1. tetragonal NiCu₂Ir (I4/mmm, No. 139), (100) biaxial strain, ε = -0.8%: PBEsol c lattice constant 7.268 Å, mass density 13.22 g cm⁻³, avg. NN distance rNN 2.546 Å, smallest first-neighbour distance of copper 2.543 Å, longest Cu bond length in the first coordination shell 2.582 Å, perpendicular strain ε⊥ along the (100) normal 1.238 %
2. D022 Pd₃Ta, +2.4% [100] uniaxial strain: r²SCAN c lattice constant 7.972 Å, mass density 13.54 g cm⁻³, avg. NN distance rNN 2.765 Å, smallest first-neighbour distance of tantalum 2.762 Å, longest Ta bond length in the first coordination shell 2.831 Å, strain averaged over the two transverse directions -0.892 %; vs measured: unstrained Pd3Ta (D022, I4/mmm): a = 3.88, c = 7.978 Å
3. monoclinic C₈H₈N₂O₂ (C2/c, No. 15): r2SCAN+D3(BJ) c lattice constant 7.584 Å, mass density 1.522 g cm⁻³, avg. NN distance rNN 1.117 Å, conventional-cell β 119.3 °, smallest first-neighbour distance of carbon 1.081 Å, longest C bond length in the first coordination shell 1.452 Å; vs measured: a = 10.186, b = 11.051, c = 7.654 Å (133 K, on the paper's own axes)
4. tetragonal NiCoP (P4/nmm, No. 129), (100) biaxial strain, ε = -3%: r²SCAN c lattice constant 5.502 Å, mass density 7.957 g cm⁻³, avg. NN distance rNN 2.097 Å, smallest first-neighbour distance of nickel 2.183 Å, longest Ni bond length in the first coordination shell 2.376 Å, perpendicular strain ε⊥ along the (100) normal 3.132 %
5. NaCdF3 (R3c): PBEsol (remark: doubtful) c lattice constant 15.03 Å
6. hexagonal NiLaSb (P6₃/mmc, No. 194), (101̄0) biaxial strain, ε = +1.2%: r²SCAN c lattice constant 8.622 Å, mass density 7.345 g cm⁻³, avg. NN distance rNN 2.778 Å, smallest first-neighbour distance of antimony 2.536 Å, longest Sb bond length in the first coordination shell 2.541 Å, perpendicular strain ε⊥ along the (101̄0) normal -1.250 %; vs measured: unstrained NiLaSb (P63/mmc): a = 4.406, c = 8.396 Å (X-ray powder diffraction)
7. 2H-niobium disulfide, -1% [112̄0] uniaxial strain: r2SCAN+D3(BJ) c lattice constant 11.95 Å, mass density 4.573 g cm⁻³, avg. NN distance rNN 2.465 Å, smallest first-neighbour distance of sulfur 2.465 Å, longest S bond length in the first coordination shell 2.472 Å, strain averaged over the two transverse directions 0.244 %; vs measured: unstrained NbS2 (P63/mmc): a = 3.33, c = 11.95 Å (X-ray diffraction); unstrained NbS2 (hexagonal, P63/mmc): density 4.41 g/cm³
8. tetragonal ordered Hf₀.₂Zr₀.₈Zn (P4/mmm, No. 123), -1.6% [100] uniaxial strain: r²SCAN c lattice constant 16.69 Å, mass density 7.964 g cm⁻³, avg. NN distance rNN 2.861 Å, smallest first-neighbour distance of zinc 2.833 Å, longest Zn bond length in the first coordination shell 3.382 Å, strain averaged over the two transverse directions 0.637 %
9. trigonal TiCuInCl₆ (P312, No. 149): PBEsol (remark: doubtful) c lattice constant 6.514 Å
10. tetragonal Ni₂ZrSi₂ (I4/mmm, No. 139), (100) biaxial strain, ε = -1%: r²SCAN c lattice constant 9.545 Å, mass density 6.557 g cm⁻³, avg. NN distance rNN 2.368 Å, smallest first-neighbour distance of silicon 2.238 Å, longest Si bond length in the first coordination shell 2.311 Å, perpendicular strain ε⊥ along the (100) normal 0.893 %; vs measured: unstrained Ni2ZrSi2 (I4/mmm): a = 3.75, c = 9.68 Å (diffraction)
11. NbMo2O6 (P42/mnm), +3% biaxial strain in the (100) plane: r²SCAN c lattice constant 8.795 Å, mass density 6.034 g cm⁻³, avg. NN distance rNN 1.987 Å, smallest first-neighbour distance of oxygen 1.943 Å, longest O bond length in the first coordination shell 2.149 Å, perpendicular strain ε⊥ along the (100) normal -3.735 %
12. Y6NiGe2 (P-62m), +2% biaxial strain in the (10-10) plane: r²SCAN c lattice constant 4.315 Å, mass density 5.327 g cm⁻³, avg. NN distance rNN 3.000 Å, smallest first-neighbour distance of yttrium 2.921 Å, longest Y bond length in the first coordination shell 3.552 Å, perpendicular strain ε⊥ along the (101̄0) normal -2.246 %
13. tetragonal FeCuBa₂O₃S (P4/nmm, No. 129), (100) biaxial strain, ε = -3.6%: r²SCAN c lattice constant 15.92 Å, mass density 6.170 g cm⁻³, avg. NN distance rNN 2.217 Å, smallest first-neighbour distance of oxygen 1.878 Å, longest O bond length in the first coordination shell 2.091 Å, perpendicular strain ε⊥ along the (100) normal 3.433 %
14. TiMoTaO6 (P-31c), -1.5% uniaxial strain along [11-20]: r²SCAN c lattice constant 8.960 Å, mass density 6.915 g cm⁻³, avg. NN distance rNN 1.985 Å, smallest first-neighbour distance of tantalum 1.981 Å, longest Ta bond length in the first coordination shell 1.991 Å, strain averaged over the two transverse directions 0.563 %
15. GaAl3AsSb3 (P3m1), +2% biaxial strain in the (10-10) plane: PBEsol c lattice constant 14.34 Å, mass density 4.316 g cm⁻³, avg. NN distance rNN 2.603 Å, smallest first-neighbour distance of antimony 2.646 Å, longest Sb bond length in the first coordination shell 2.712 Å, perpendicular strain ε⊥ along the (101̄0) normal -1.301 %
16. GaS (R-3m), +2.4% uniaxial strain along [11-20]: HSE06+D3 c lattice constant 23.43 Å, mass density 3.817 g cm⁻³, avg. NN distance rNN 2.323 Å, smallest first-neighbour distance of sulfur 2.323 Å, longest S bond length in the first coordination shell 2.345 Å, strain averaged over the two transverse directions -1.078 %; vs measured: unstrained GaS (3-layer polytype, R-3m): a = 3.605, c = 23.45 Å (powder X-ray diffraction); unstrained GaS (P63/mmc): density 3.86 g/cm³ (298 K)
17. tetragonal palladium sulfide, +1.2% [100] uniaxial strain: HSE06 c lattice constant 6.594 Å, mass density 6.664 g cm⁻³, avg. NN distance rNN 2.328 Å, smallest first-neighbour distance of palladium 2.313 Å, longest Pd bond length in the first coordination shell 2.358 Å, strain averaged over the two transverse directions -0.395 %; vs measured: unstrained PdS (PdS type, tP16, P42/m): a = 6.429, c = 6.608 Å; unstrained PdS (tetragonal, P42/m): density 6.7 g/cm³ (298 K)
18. tetragonal Ti₄O₅ (I4/m, No. 87), (100) biaxial strain, ε = -2%: r²SCAN c lattice constant 4.060 Å, mass density 5.058 g cm⁻³, avg. NN distance rNN 2.022 Å, smallest first-neighbour distance of oxygen 1.997 Å, longest O bond length in the first coordination shell 2.150 Å, perpendicular strain ε⊥ along the (100) normal 2.971 %; vs measured: unstrained Ti4O5 (tetragonal, I4/m): a = 6.632, c = 4.156 Å (phase stable below 720 C, X-ray diffraction)
19. tetragonal Pt₄Sr₂Si₃ (I4̄m2, No. 119), (100) biaxial strain, ε = -1%: r²SCAN c lattice constant 19.90 Å, mass density 9.922 g cm⁻³, avg. NN distance rNN 2.587 Å, smallest first-neighbour distance of silicon 2.380 Å, longest Si bond length in the first coordination shell 2.556 Å, perpendicular strain ε⊥ along the (100) normal 1.164 %
20. hexagonal AlInS₃ (P6₃/mmc, No. 194), (101̄0) biaxial strain, ε = -2%: PBEsol c lattice constant 14.90 Å, mass density 3.943 g cm⁻³, avg. NN distance rNN 2.391 Å, smallest first-neighbour distance of sulfur 2.269 Å, longest S bond length in the first coordination shell 2.663 Å, perpendicular strain ε⊥ along the (101̄0) normal 2.230 %
21. rhombohedral SrCs₂S₂O₈ (R3̄m, No. 166): HSE06 (remark: doubtful: two programs disagree under PBEsol) c lattice constant 23.57 Å
22. trigonal ordered HgBeSe₀.₅Te₁.₅ (P3m1, No. 156), (101̄0) biaxial strain, ε = +2.4%: r²SCAN c lattice constant 14.57 Å, mass density 6.490 g cm⁻³, avg. NN distance rNN 2.554 Å, smallest first-neighbour distance of beryllium 2.466 Å, longest Be bond length in the first coordination shell 2.591 Å, perpendicular strain ε⊥ along the (101̄0) normal -2.034 %
23. monoclinic Sn₄S₂OSe₃Te₂ (Pm, No. 6): r2SCAN+rVV10 (remark: doubtful: two programs disagree under rev-vdW-DF2) c lattice constant 12.52 Å
24. Ga2S2Te (I41md), -0.5% uniaxial strain along [100]: HSE06 c lattice constant 10.28 Å, mass density 4.214 g cm⁻³
25. rhombohedral AlMgAg₂Sc₄ (R3̄m, No. 166), +0.75% [112̄0] uniaxial strain: r²SCAN c lattice constant 24.01 Å, mass density 4.468 g cm⁻³, avg. NN distance rNN 2.933 Å, smallest first-neighbour distance of silver 2.913 Å, longest Ag bond length in the first coordination shell 3.561 Å, strain averaged over the two transverse directions -0.225 %
26. rhombohedral MoY₃O₆ (R3̄, No. 148), (101̄0) biaxial strain, ε = +3%: r²SCAN (remark: doubtful: a missing or small moment may come from starting with too little spin, or none) c lattice constant 9.699 Å, mass density 5.645 g cm⁻³, avg. NN distance rNN 2.137 Å, smallest first-neighbour distance of molybdenum 1.929 Å, longest Mo bond length in the first coordination shell 2.229 Å, perpendicular strain ε⊥ along the (101̄0) normal -3.387 %
27. rhombohedral arsenic trioxide (R3m, No. 160), -1% [11̄00] uniaxial strain: HSE06+D3 (remark: doubtful: two programs disagree under rVV10) c lattice constant 11.42 Å
28. tetragonal Zn₂CaO₃ (I4̄m2, No. 119): r²SCAN (remark: doubtful) c lattice constant 13.74 Å
29. hexagonal AlBN₂ (P6̄m2, No. 187): r2SCAN+rVV10 (remark: doubtful: two programs disagree under rev-vdW-DF2) c lattice constant 6.901 Å
30. hexagonal BiCoY₆Sb (P6̄, No. 174), (101̄0) biaxial strain, ε = +2%: r²SCAN c lattice constant 4.200 Å, mass density 6.088 g cm⁻³, avg. NN distance rNN 3.042 Å, smallest first-neighbour distance of antimony 3.224 Å, longest Sb bond length in the first coordination shell 3.328 Å, perpendicular strain ε⊥ along the (101̄0) normal -1.788 %
31. hexagonal mercury selenide (P6₃/mmc, No. 194): PBEsol (remark: doubtful) c lattice constant 6.238 Å
32. trigonal Zn₂CdO₃ (P3m1, No. 156), (101̄0) biaxial strain, ε = +0.75%: r²SCAN c lattice constant 16.84 Å, mass density 6.045 g cm⁻³, avg. NN distance rNN 2.016 Å, smallest first-neighbour distance of cadmium 2.163 Å, longest Cd bond length in the first coordination shell 2.211 Å, perpendicular strain ε⊥ along the (101̄0) normal -0.974 %